When MgCdZn₂Te₄ in P4̄m2 is calculated with PBE+D3(BJ), the calculated smallest direct gap is 1.248 eV.
We ran RPBE on a two-dimensional (2D) nanosheet of GeSb₂SeTe₃ (-2.4% biaxial strain in its plane) and found that its calculated smallest direct gap is 0.624 eV.
When SrMg₂CaH₈ in P3̄m1 is calculated with HSE03, the calculated smallest direct gap is 3.253 eV.
We ran DFT (PBEsol) on Sc₂GaAlS₅O in Cm and found that its calculated smallest direct gap is 0.627 eV.
We ran HSE06 hybrid DFT on In₇AlN₈ in P4̄2m and found that its calculated smallest direct gap is 0.957 eV.
When 3C-SiC in F-43m is calculated with rSCAN, the calculated smallest direct gap is 5.078 eV. As measured, it has a smallest direct gap of 6.0 eV (3C, 298 K).
When cubic LaAlO3 in Pm-3m (+2.25% biaxial strain in the (001) plane) is calculated with HSE06 hybrid DFT, the calculated smallest direct gap is 4.704 eV. Experiment gives unstrained LaAlO3 (perovskite, R-3c) a band gap of 5.6 eV.
We ran HSE06@PBE on α-calcium fluoride (+3% uniaxial strain along [001], other dimensions held) and found that its calculated smallest direct gap is 9.519 eV. As measured, unstrained CaF2 (Fm-3m) has a smallest direct gap of 12.1 eV (far-UV reflectance).